Computed values

crystal & symmetry & system & functional & remark & result & measured \\
\hline
TlCuAl$_{2}$O$_{4}$ & P$\bar{6}$m2 & - & LAK & - & net magnetic moment μ 0.03 μ_B/atom & - \\
CdZn$_{2}$S$_{3}$ & P3m1 & - & mBJ & - & electron effective mass m* 0.28 m0 & - \\
PdNiSi$_{2}$ & P2$_{1}$/m & - & DFT-PBE & - & shortest bond length from Pd to its first coordination sphere 2.451 Å; longest Pd bond length in the first coordination shell 2.876 Å & - \\
Ga5P4As & Imm2 & - & DFT-PBE & - & minimum optical phonon frequency ω$_{min}$ at the Γ point (imaginary modes negative) 72.63 1/cm & - \\
CoSn & Pm-3m & - & DFT-PBEsol & - & elastic stiffness constant C$_{12}$ 130.8 GPa; elastic stiffness constant C$_{44}$ 24.88 GPa; largest single-site spin moment (m$_{max}$) 0.624 μB; polycrystalline Poisson's ratio ν (Hill average) 0.439; polycrystalline longitudinal sound velocity 4.042 km/s; polycrystalline transverse sound velocity 1.335 km/s & - \\
LaAlPb & I4$_{1}$md & - & PET-OMat-S (machine-learned potential) & - & average volume per atom 28.4 Å3/atom & - \\
CuGaSSe & Cc & +0.75% biaxial strain in the (001) plane & DFT-PBE & - & E(ε) − E(0) 0.613 meV/atom; average in-plane stress (σ$_{xx}$ + σ$_{yy}$)/2 (tensile > 0) 0.626 GPa & - \\
B1 TaC & - & - & DFT-PBE & - & density of states within about 0.2 eV of the Fermi energy 0.312 states/eV per atom; mean magnitude of the group velocity on the Fermi surface 9.639 10⁵ m/s & - \\
Co$_{2}$Si & P6$_{3}$/mmc & - & DFT-PBEsol & - & a 3.847 Å; unit-cell parameter c 4.826 Å; theoretical density 7.837 g/cm3; ⟨d$_{NN}$⟩ 2.285 Å; shortest bond length from Co to its first coordination sphere 2.221 Å; longest Co bond length in the first coordination shell 2.528 Å & Co2Si (α (orthorhombic), Pnma): density 7.42 g/cm³ \\
ordered W$_{0.5}$Mo$_{0.5}$O$_{3}$ & - & nanosheet, +2.4% uniaxial strain along a shortest lattice vector, other dimensions held & DFT-PBE & - & ⟨d$_{NN}$⟩ 1.794 Å; thickness between the outermost atoms 6.330 Å; shortest bond length from Mo to its first coordination sphere 1.679 Å; longest Mo bond length in the first coordination shell 2.106 Å & - \\
Ga$_{7}$P$_{3}$Sb$_{4}$ & Imm2 & - & PET-OMat-S (machine-learned potential) & without LO-TO splitting & maximum zone-center phonon frequency (no LO-TO splitting) 321 1/cm & - \\
rocksalt TiN & Fm$\bar{3}$m & - & DFT (LDA) & - & bulk elastic modulus 326 GPa & bulk modulus 282 GPa (powder, radial X-ray diffraction in a diamond-anvil cell at 54.7 degrees) \\
Ti$_{2}$NbCN$_{2}$ & Imm2 & - & DFT-PBE & - & density of states within about 0.2 eV of the Fermi energy 0.379 states/eV per atom & - \\
ε-CoSi & - & +1.2% biaxial strain in the (001) plane & LDA (VWN) & - & calculated energy gap 0.00 eV & - \\
La$_{2}$PbSnS$_{6}$ & P2$_{1}$/c & - & PET-OMat-S (machine-learned potential) & - & minimum optical phonon frequency ω$_{min}$ at the Γ point (imaginary modes negative) -41.25 1/cm & - \\
TlPbI$_{3}$ & Pm$\bar{3}$m & at 6 GPa & DFT-PBE & - & average volume per atom 40.5 Å3/atom & TlPbI3 (Cmcm) at ambient pressure: volume 40.81 Å³/atom (diffraction) \\